Computed values

Formula & Symmetry & Case & measured & Theory & Remark & Result \\
\hline
MoPt & P4/mmm & - & MoPt (phase not stated): density 15.7 g/cm³ (approximate) & DFT-r2SCAN & - & ρ 15.95 g/cc; mean nearest-neighbour distance 2.706 Å; unit-cell edge length a 2.706 Å; cell parameter along the c axis 4.137 Å; avg. NN distance at the Pt site (12 neighbors) 2.780 Å \\
orthorhombic LaLu3O4F4 & Imm2, No. 44 & - & - & DFT-PBEsol & - & ΔEf -3.51 eV per atom \\
MoRu3Al2 & P4/mmm & on the lattice of MoRu3Si2 & - & DFT-HSE06 & - & lowest optical-branch frequency at the BZ center (negative for an imaginary mode) 134.9 cm-1 \\
tetragonal GaNbO4 (gallium orthoniobate) & I-4m2, No. 119 & - & - & DFT-HSE06 & - & computed Eg^dir 3.553 eV \\
orthorhombic Sn7C & Amm2, No. 38 & - & - & DFT-r2SCAN & - & ρ 5.841 g/cc; mean nearest-neighbour distance 2.534 Å; unit-cell edge length a 4.384 Å; b-axis lattice constant 8.804 Å; cell parameter along the c axis 12.42 Å; average first-shell bond length around the Sn site 2.734 Å \\
rhombohedral TlCuAgInCl6 & R3, No. 146 & - & - & DFT-PBEsol & doubtful & harmonic mean of the directional hole effective masses 2.072 mₑ \\
rhombohedral Mg3Sn2Se5 & R-3m, No. 166 & - & - & MACE-MPA-0 (machine-learned potential) & - & elastic stiffness c44 36.25 GPa; Poisson's ratio (Hill) 0.285; polycrystalline longitudinal elastic wave velocity vl 4.340 km/s; speed of sound (shear waves, polycrystal) 2.381 km/s; θD^el 274.4 K \\
Ba2Bi2S5 & C2/m & - & - & PET-OMAD-S (machine-learned potential) & - & bulk modulus K 50 GPa \\
Ge2SSe3 & Cm & - & - & r²SCANh & - & computed Eg^dir 2.184 eV \\
tetragonal Hf2MoPd & P4/mmm, No. 123 & - & - & HISS & - & lowest optical-branch frequency at the BZ center (negative for an imaginary mode) 56.80 cm-1 \\
orthorhombic Sr2OIBr & Ima2, No. 46 & biaxially strained by -0.75% in the (100) plane & - & DFT-HSE06 & - & volume per atom 30.4 Å3/atom \\
tetragonal KIn2TaSe4 & I-42m, No. 121 & - & - & N12 & - & computed bandgap 1.73 eV \\
monoclinic PtCu3 & C2/m, No. 12 & - & PtCu3 (Pm-3m): formation enthalpy -43.2 kJ/mol & N12 & - & ΔEf -0.12 eV per atom \\
Sc3YAl2N6 & P-3m1 & - & - & PET-OMAD-S (machine-learned potential) & - & bulk modulus K 203 GPa \\
Pb2SeTe & P-3m1 & - & PbSe0.5Te0.5 (alloy, Fm-3m): band gap 0.3 eV (300 K, optical gap) & DFT (LDA) & - & computed Eg^dir 0.838 eV \\
trigonal ZrSn2S3Se3 & P3m1, No. 156 & -0.75% strain applied along the [11-20] axis & - & PET-MAD-S 1.6+D3(BJ) (machine-learned potential) & without LO-TO splitting & top zone-centre optical mode 338 cm-1 \\
monoclinic BaSrLa2Au4Sn4 & C2/m, No. 12 & - & - & DFT-r2SCAN & - & bulk modulus K 56 GPa \\
tetragonal Mg2STe & I-42d, No. 122 & - & - & PBEsol+D3 & - & ΔE relative to P3m1 -34.08 meV/atom \\
orthorhombic Ag2GeS2Te & Cmc21, No. 36 & [010], [001] shear strain component = +4.5% & - & DFT-HSE06 & - & computed bandgap 1.39 eV \\
monoclinic SnPbCd2SeTe3 & Pm, No. 6 & - & - & DFT-r2SCAN & doubtful & orientationally averaged electronic relative permittivity εr,∞ 9.865; static refractive index n(0) averaged over directions 3.141 \\
rhombohedral YCdInO4 & R3m, No. 160 & - & - & DFT-PBEsol & - & ΔEf -2.04 eV per atom \\
KSnP & P3m1 & - & - & PBEsol on HSE06 bands + SOC & - & directionally averaged electron mobility at 300 K 270.7 cm²/(V s); in-plane (basal) electron mobility at 300 K 313.1 cm²/(V s); c-axis electron mobility μn (300 K) 185.9 cm²/(V s); hole mobility at 300 K averaged over x, y and z 41.55 cm²/(V s); basal-plane hole mobility at 300 K 11.10 cm²/(V s); out-of-plane (c-axis) hole mobility at 300 K 102.5 cm²/(V s) \\
orthorhombic InGaAl2Sb4 & Amm2, No. 38 & - & - & DFT-r2SCAN & - & CBM effective mass 0.07 mₑ \\
rhombohedral Al5As3Sb2 & R3m, No. 160 & - & - & DFT-r2SCAN & - & ρ 3.939 g/cc; mean nearest-neighbour distance 2.502 Å; unit-cell edge length a 4.155 Å; avg. NN distance at the Al site (4 neighbors) 2.549 Å \\
monoclinic KCd2InTe3Se & Cm, No. 8 & - & - & r²SCAN+D3(BJ)-ATM & - & ΔEf -0.67 eV per atom \\
rhombohedral Mg2Pb2S3Se & R3m, No. 160 & - & - & DFT-PBEsol & - & harmonic mean of the directional hole effective masses 0.716 mₑ \\
pyrochlore Lu2V2O7 & - & +1.2% strain applied along the [110] axis & - & DFT-PBEsol & - & lowest optical-branch frequency at the BZ center (negative for an imaginary mode) -317.7 cm-1 \\
monoclinic Ga3PNSb & Cm, No. 8 & - & - & HISS+SOC & - & computed bandgap 0.00 eV \\
tetragonal KNa2PO4 & I-42m, No. 121 & - & - & HLE17 & - & computed bandgap 6.06 eV \\
trigonal Al3NAs2 & P3m1, No. 156 & - & - & DFT (LDA) & - & volume per atom 17.9 Å3/atom \\
Ar & P63/mmc & at 3 GPa & Ar (solid, Fm-3m) at ambient pressure: band gap 14.17 eV (exciton absorption spectrum) & HSE06+D3 & - & computed Eg^dir 10.74 eV \\
AgSF6 & Fm-3m & - & - & DFT-HSE06 & - & DOS near EF (about ±0.2 eV) 0.222 states/eV per atom; Hill shear modulus 5.59 GPa; Hill-averaged Young's modulus 15.47 GPa; elastic stiffness c11 47.12 GPa; elastic stiffness c12 9.71 GPa; elastic stiffness c44 1.70 GPa \\